Calculated properties

formula	space group	case	functional	remark	result	measured
iron pyroborate (Fe2B2O5)	#2	structure optimized with r2SCAN+U	r2SCANh	-	calculated band gap 2.48 eV	band gap = 3.6 eV (absorption edge from diffuse reflectance)
PbCl2-type thorium disulfide	#62	-	DFT-HSE06	-	lattice constant a 7.256 Å; lattice constant b 4.284 Å; lattice constant c 8.607 Å	a = 7.267, b = 4.273, c = 8.615 Å (diffraction, on the paper's own axes)
dolomite (calcium magnesium carbonate)	-	-	r2SCAN+D3	of the electrons alone, at long wavelengths	refractive index 1.63; birefringence 0.172	refractive index = 1.62 (dolomite, at 589 nm, mean of principal indices), size of the birefringence = 0.185 (dolomite, at 589 nm)
iron trigallide (FeGa3)	#136	-	DFT-r2SCAN	-	formation energy -0.10 eV/atom	formation enthalpy = -99.2 kJ/mol (powder, 298 K, direct synthesis calorimetry)
Nb2CAs MAX phase	-	-	r2SCANh	-	lattice constant a 3.335 Å; lattice constant c 11.840 Å	a = 3.31, c = 11.9 Å (MAX phase)
sodium trihydrogen selenite (NaH3Se2O6)	#14	-	DFT-PBE	-	volume 13.1 Å³/atom	-
CsYTe3O8	R-3	on the r2SCAN structure	r2SCANh	-	calculated least direct gap 4.62 eV	-
C15 Laves phase CeIr2	-	r2SCAN-optimized structure	RPA	-	formation energy -0.79 eV/atom	-
PtPb	#194	-	BEEF-vdW	-	lattice constant a 4.446 Å; lattice constant c 5.616 Å	a = 4.26, c = 5.47 Å (B8_1)
scheelite-type barium tungstate	#88	-	optB88-vdW	-	elastic constant C33 85.6 GPa; elastic constant C44 28.7 GPa; elastic constant C66 36.8 GPa	-
Y3Ga5O12	Ia-3d	-	BLYP	-	longitudinal speed of sound 6.75 km/s; transverse speed of sound 3.79 km/s; Debye temperature 544 K	Debye temperature = 585 K (garnet, from elastic constants)
galaxite (manganese aluminate)	-	-	PBE0	-	volume 9.8 Å³/atom	-
spinel CdIn2O4	Fd-3m	-	DFT-HSE06	-	formation energy -1.50 eV/atom	-
RhGe	Pnma	-	OFR2	-	lattice constant a 5.634 Å; lattice constant b 3.318 Å; lattice constant c 6.389 Å	a = 5.7, b = 3.25, c = 6.48 Å (diffraction, on the paper's own axes)
tetragonal magnesium fluoride	-	r2SCAN-optimized structure	HSE06 with spin-orbit coupling	-	calculated least direct gap 9.47 eV	band gap = 12.0 eV
C15 LuFe2	Fd-3m	-	DFT (LDA)	-	magnetic moment 0.82 μB/atom	saturation moment per atom = 0.99 μB (4.2 K, saturation magnetization)
NiSO4·H2O	#15	-	PBE+D3	D3 may have made this false	volume 9.6 Å³/atom	volume = 9.50 Å³/atom (diffraction)
monticellite (calcium magnesium orthosilicate)	#62	-	PBE0	-	calculated least direct gap 7.26 eV	-
Ta5Ge3	#140	-	optB86b-vdW	-	formation energy -0.38 eV/atom	-
spinel zinc manganite	-	-	r2SCAN+D4	the highest polar mode's	TO phonon at Γ 609 cm⁻¹	-
Ti3AlC2	P63/mmc	-	PBE0	-	isotropic shear modulus 151 GPa; isotropic Young's modulus 353 GPa; isotropic Poisson's ratio 0.172; elastic constant C11 413 GPa; elastic constant C12 80.9 GPa; elastic constant C13 73.9 GPa	shear modulus = 124 GPa (295 K, pulse-echo ultrasound), Young's modulus = 297.5 GPa (295 K, pulse-echo ultrasound), Poisson's ratio = 0.2
EuO	Fm-3m	-	B3LYP	-	elastic constant C33 173 GPa; elastic constant C44 57.0 GPa; elastic constant C66 57.0 GPa	C44 = 54.2 GPa (78 K)
lanthanum hexaboride (LaB6)	#221	-	r2SCANh	-	calculated band gap 0.00 eV	-
tetragonal PTO	-	r2SCAN-optimized structure	r2SCANh	-	calculated least direct gap 3.96 eV	-
Cs2CdSn3Se8	#19	-	HSE06, corrected for spin-orbit coupling	-	calculated band gap 2.27 eV	band gap = 2.16 eV (orthorhombic)
C15 TaCo2	#227	-	revPBE+D3	-	formation energy -0.26 eV/atom	-
Hg7InS6Cl5	#2	-	vdW-DF2	-	volume 29.0 Å³/atom	volume = 25.02 Å³/atom (293 K, diffraction)
orpiment (arsenic(III) sulfide)	-	-	LAK	-	lattice constant a 4.655 Å; lattice constant b 10.142 Å; lattice constant c 12.303 Å; cell angle β 111.97 degrees	a = 4.263, b = 9.606, c = 12.184 Å (monoclinic alpha (orpiment), 300 K, P21/c setting, synchrotron powder XRD, on the paper's own axes)
schreibersite (triiron phosphide)	-	-	DFT-r2SCAN	-	cohesive energy 4.61 eV per atom	-
A15 Mo3Al	#223	-	DFT-HSE06	-	formation energy -0.25 eV/atom	-
anti-NiAs-type chromium monohydride	-	-	r2SCAN0	in its own antiferromagnetic order	magnetic moment 0.00 μB/atom	-
Tl2BiP2S7	#15	-	DFT-HSE06	-	calculated band gap 2.98 eV	-